Computed values

| compound | symmetry | system | experimental value | theory | remark | highest optical phonon frequency at Γ [cm^-1] |
|---|---|---|---|---|---|---|
| MgO | Fm-3m | - | highest zone-centre phonon 396 cm⁻¹ (rocksalt, single crystal, 300 K, infrared spectroscopic ellipsometry) | PBEsol | without LO-TO splitting | 393 |
| HfS2 (hafnium(IV) sulfide) | P21/c | - | HfS2 (1T, P-3m1): highest zone-centre phonon 337.4 cm⁻¹ (single crystal, 300 K, Raman scattering) | PBEsol | without LO-TO splitting | 404 |
| InGaBP3 | Imm2 | - | - | PET-OMat-S (machine-learned potential) | without LO-TO splitting | 615 |
| D022 titanium trialuminide | I4/mmm | - | - | PBEsol | without LO-TO splitting | 350 |
| TaNbN2 | Pmm2 | - | - | PET-OMat-S (machine-learned potential) | without LO-TO splitting | 569 |
| antifluorite dilithium selenide | - | at 2 gigapascals | - | PBEsol | without LO-TO splitting | 377 |
| TiAgAl2 | P-6m2 | - | - | PBEsol | without LO-TO splitting | 330 |
| rock-salt tantalum(IV) carbide | Fm-3m | - | - | PBEsol | without LO-TO splitting | 566 |
| NiTe | P63/mmc | on the lattice of PdTe | - | PBEsol | without LO-TO splitting | 109 |
| LiPdIn2 | Fm-3m | - | - | PBEsol | without LO-TO splitting | 314 |
| Zr2CB | P-3m1 | - | - | r²SCAN | without LO-TO splitting | 528 |
| 2H-carborundum | - | - | SiC (3-layer polytype, F-43m): highest zone-centre phonon 795 cm⁻¹ (Raman) | PET-MAD-S 1.6+D3(BJ) (machine-learned potential) | without LO-TO splitting | 835 |